First-principles data

ordered K0.5Na0.5I in R-3m (+1.5% (0001) biaxial strain) was studied in DFT (r2SCAN), where its atomic volume equals 39 Å3/atom.
Al2PAs in Pmn21 was studied in GFN1-xTB (tight binding), where its atomic volume equals 21 Å3/atom.
molybdenum sulfoselenide in P-6m2 was studied in GFN1-xTB (tight binding) (remark: doubtful: it relaxed to a cell whose proportions differ from the given one's by over 8%), where its atomic volume equals 19 Å3/atom.
Within DFT (PBE), SbNb2AsO10 in Pm is found to have an atomic volume of 14 Å3/atom.
YGa5N6 in P-3m1 was studied in PET-OMat-S+D3(BJ) (machine-learned potential), where its atomic volume equals 10 Å3/atom.
As measured, Li3P (P63/mmc) has a volume of 14.63 Å³/atom (167 K, diffraction). Within CHGNet 0.3.0 (machine-learned potential), hexagonal trilithium phosphide is found to have an atomic volume of 15 Å3/atom.
Within rVV10, SSeW in R3m is found to have an atomic volume of 20 Å3/atom.
CoPd3Ge2Si2 in Pm was studied in MACE-MPA-0 (machine-learned potential), where its atomic volume equals 15 Å3/atom.